DFT-PBEsol run on Mg3NiSc4 intermetallic (space group Im-3m, cubic) finished: E_form = -0.04 eV atom⁻¹
HSE06+BSE run on orthorhombic silicon disulfide finished: binding energy of the lowest zero-momentum exciton = 0.965 eV, real part of the complex refractive index at 589 nm with excitonic effects = 2.231
r2SCAN-L run on MnFeAl2 (space group P4/mmm), +2% biaxial strain in the (100) plane, other dimensions held finished: net magnetization = 0.64 μB/atom [experiment: unstrained MnFeAl2 (alloy, Pm-3m): saturation moment per atom = 0.44 μB (2 K, SQUID)]
DFT-r2SCAN run on calcium palladium silicide Ca2PdSi (space group Amm2, orthorhombic) finished: bulk resistivity at room temperature = 46.4 μΩ·cm
PET-OMat-S+D3(BJ) (machine-learned potential) run on skippenite (Bi2Se2Te) (space group R-3m) (remark: without LO-TO splitting) finished: maximum zone-center phonon frequency (no LO-TO splitting) = 164 cm-1 [experiment: highest zone-centre phonon = 159 cm⁻¹ (rhombohedral tetradymite-type, 300 K, polarised micro-Raman)]
DFT-r2SCAN run on palladium indium selenide Pd5InSe (space group P4/mmm, tetragonal) finished: bulk resistivity at room temperature = 32.2 μΩ·cm
DFT-r2SCAN run on AgCuIn2Se4 (space group I-4) finished: length of lattice vector a = 5.945 Å, cell parameter along the c axis = 11.88 Å, mass per unit volume = 5.669 g/cm3, mean NN distance = 2.502 Å, distance from silver to the closest atom in its first coordination shell = 2.641 Å, maximum first-shell bond length around silver = 2.641 Å
DFT (LDA) run on BaSr2CaO4 (space group Cmmm), -1.6% biaxial strain in the (001) plane finished: calculated electronic band gap = 2.48 eV
DFT-r2SCAN run on Au2ZnGeTe4 (space group I-4, tetragonal) (remark: without LO-TO splitting) finished: maximum zone-center phonon frequency (no LO-TO splitting) = 208 cm-1
DFT-PBEsol run on ZrCo2Si2 (space group I4/mmm) finished: E_form = -0.89 eV atom⁻¹
PET-MAD-S 1.6 (machine-learned potential) run on Cd3Hg2S4Te (space group Imm2, orthorhombic), under an applied pressure of 1 GPa finished: lowest zone-center optical phonon frequency (negative if imaginary) = 20.89 cm-1
vdW-DF run on GaPOS3 (space group P1), -1.2% uniaxial strain along [001] finished: average volume per atom = 22.1 Å³/atom
DFT-r2SCAN run on Na4AuIBrCl (space group P2/m, monoclinic), ε_[001] = +0.8%, uniaxial finished: ε(0) = 7.2
DFT-r2SCAN run on Ba2OTe (space group P4/nmm, tetragonal) finished: lowest zone-center optical phonon frequency (negative if imaginary) = 36.52 cm-1
DFT-r2SCAN run on Mn2Fe4Al3Sn3 intermetallic (space group Imm2, orthorhombic) finished: E_form = -0.03 eV atom⁻¹
DFT-r2SCAN run on ordered W1.5Mo0.5Ru (space group P4/mmm, tetragonal) finished: mass per unit volume = 15.48 g/cm3, mean NN distance = 2.692 Å, length of lattice vector a = 3.201 Å, cell parameter along the c axis = 8.898 Å, W-site bond distance averaged over the first neighbor shell = 2.847 Å
DFT-PBEsol run on Pt9Al2Sn (space group P-3m1) finished: density of electronic states g(E) within roughly 0.4 eV on either side of the Fermi level = 0.514 states/eV per atom, G_Hill = 96.87 GPa, E_Hill = 256.9 GPa, elastic stiffness constant C11 = 384.5 GPa, elastic stiffness constant C12 = 182.9 GPa, elastic stiffness constant C13 = 173.1 GPa
DFT-PBEsol run on Al4Ga (space group I4/m) finished: average volume per atom = 16.4 Å³/atom
DFT-r2SCAN run on TiAu4 (space group I4/m) finished: density of electronic states g(E) within roughly 0.4 eV on either side of the Fermi level = 0.712 states/eV per atom, frequency of the highest optical mode at Γ in the computed cell = 214.8 cm-1
rVV10 run on Cd3Al3Bi3SeS2 (space group Cm) finished: calculated electronic band gap = 0.00 eV
DFT-PBEsol run on CaGeTe2 (space group R-3m, rhombohedral) finished: effective mass of electrons = 0.19 mₑ
DFT-PBEsol run on rubidium gold copper selenide Rb2AuCuSe2 (space group C2/m, monoclinic), uniaxially strained by +2% along [001], zero transverse strain finished: ε(0) = 8.7
PET-MAD-S 1.6 (machine-learned potential) run on Hf2In2N (space group R-3m) (remark: without LO-TO splitting) finished: maximum zone-center phonon frequency (no LO-TO splitting) = 513 cm-1
DFT-r2SCAN run on silver antimonide Ag2Sb (space group C2/c, monoclinic) finished: lowest zone-center optical phonon frequency (negative if imaginary) = 30.10 cm-1
DFT-r2SCAN run on InB3N4 (space group Pm, monoclinic) finished: directionally averaged hole effective mass (harmonic mean) = 0.359 mₑ
DFT-HSE06 run on Ta3TiCo2 intermetallic (space group Fmm2, orthorhombic) finished: average volume per atom = 15.0 Å³/atom
SCAN+rVV10 run on Sn2Ge2SSe3 (space group R3m) (remark: doubtful: the gap is so narrow that the bands may be inverted) finished: directionally averaged hole effective mass (harmonic mean) = 0.343 mₑ
SCAN run on Mo4AuC2As (space group P-6m2, hexagonal), lattice fixed to that of Ta4AuC2As finished: density of electronic states g(E) within roughly 0.2 eV on either side of the Fermi level = 0.608 states/eV per atom
PET-OMat-S (machine-learned potential) run on Au2AlGaS4 (space group I-4) finished: lowest zone-center optical phonon frequency (negative if imaginary) = -33.18 cm-1
DFT-PBEsol run on rubidium sodium cadmium phosphide RbNaCd2P2 (space group P4mm, tetragonal) finished: bulk modulus B_0 = 27 GPa
PBEsol+DMFT run on copper nickel oxide Cu2NiO2 (space group R-3m, rhombohedral) finished: calculated electronic band gap = 0.00 eV
DFT-PBEsol run on Sn3Te2Se (space group P-3m1, trigonal) finished: mass per unit volume = 6.497 g/cm3, mean NN distance = 3.065 Å, length of lattice vector a = 4.372 Å, cell parameter along the c axis = 10.66 Å, mean Sn-site bond distance (CN = 6) = 3.088 Å